DFT results

At the GGA-PBE level, LaY in P-6m2 (+3.6% biaxial strain in the (0001) plane, other dimensions held) shows a calculated VBM–CBM gap of 0.00 eV. In the lab, unstrained LaY (phase not stated) shows a band gap of 0 eV (a metal, no gap). At the GGA-PBE level, InAlSb2 in R3m shows a calculated VBM–CBM gap of 0.18 eV. According to HSE, a two-dimensional (2D) nanosheet of H2FeO2 (+1% biaxial strain in its plane) has a calculated VBM–CBM gap of 1.51 eV. According to r²SCAN, V2Te3 in R-3 has a calculated VBM–CBM gap of 0.00 eV. According to LDA (VWN), SnGeSi2O8 in Immm has a calculated VBM–CBM gap of 2.43 eV. At the GGA-PBEsol level, ErNi4Ag in F-43m (-1.5% biaxial strain in the (001) plane, other dimensions held) shows a calculated VBM–CBM gap of 0.00 eV. According to GGA-PBEsol, HfZrNb2S8 in C2/m has a calculated VBM–CBM gap of 0.00 eV. At the B3LYP level, Sc2InGaO6 in P-3m1 shows a calculated VBM–CBM gap of 3.83 eV. At the HSE06@PBE level, a sheet of MoSSe (+4.8% biaxial strain in its plane) shows a calculated VBM–CBM gap of 1.37 eV. According to HSE06@PBE, MoWSe4 in P-3m1 (+2.4% uniaxial strain along [11-20], other dimensions held) has a calculated VBM–CBM gap of 1.19 eV. Experiment gives Mo0.5W0.5Se2 (monolayer, P63/mmc) an optical gap of 1.63 eV (monolayer, 12 K, photoluminescence). According to GGA-PBEsol, Cs2Sn2BrCl5 in I4/mmm has a calculated VBM–CBM gap of 0.40 eV. According to PBE+D3(BJ), In2SeS in P-3m1 (+1% biaxial strain in the (0001) plane, other dimensions held) has a calculated VBM–CBM gap of 0.45 eV. According to HSE, Al6P3As2Sb in Cm has a calculated VBM–CBM gap of 1.43 eV. At the HSE06@PBE level, In2GaP2As in Imm2 shows a calculated VBM–CBM gap of 0.81 eV. According to GGA-PBEsol, WTiO4 in Cmmm (-2% uniaxial strain along [100]) has a calculated VBM–CBM gap of 0.00 eV. At the HSE06@PBE level, InGa2AlSb4 in Pm shows a calculated VBM–CBM gap of 0.91 eV.